Crystal & Space group & System & Functional & Remark & Result & expt. \\
\hline
CsHfBr3 & P6_3/mmc & - & PET-OMat-S (machine-learned potential) & - & modulus of rigidity (Hill average) 8.82 GPa; isotropic Young's modulus in the Voigt–Reuss–Hill (VRH) scheme 22.12 GPa; C11 19.24 GPa; C12 7.67 GPa; C13 8.17 GPa; C33 66.52 GPa & - \\
thenardite (disodium sulfate) & - & (010)-oriented surface, 4.8 Å thick layer & MACE-MPA-0 (machine-learned potential) & - & surface energy per unit area 0.3 J/m^2 & - \\
Nb2Br5Cl3 & Cm & - & PET-MAD-S 1.6+D3(BJ) (machine-learned potential) & - & incompressibility 17 GPa & - \\
carbon (C) & Fmmm & nanosheet, 1 monolayer & r²SCAN+rVV10 & - & energy of cleavage 0.4 J/m^2 & - \\
Na2MnCl4 & Pbam & (010)-oriented surface, 5.9 Å thick layer & revPBE & - & VBM depth below vacuum 5.1 eV & - \\
W2Si3Ge & Amm2 & (010)-oriented surface, 4.6 Å thick layer & PBE & doubtful & N(E) within ~0.2 eV of E_F 0.767 states/eV per atom & - \\
KRbWCl6 & F-43m & - & PET-MAD-S 1.6 (machine-learned potential) & - & cell volume per atom 26 Å³/atom & - \\
YCo4Si & P-6m2 & - & PBE & - & N(E) within ~0.4 eV of E_F 1.153 states/eV per atom; spin polarization near the Fermi level -55.51 %; largest single-site spin moment (m_max) 1.490 μB & YCo4Si (hexagonal CaCu5-type, P6/mmm): ordered moment = 0.56 μB (for Co, 5 K, powder neutron diffraction) \\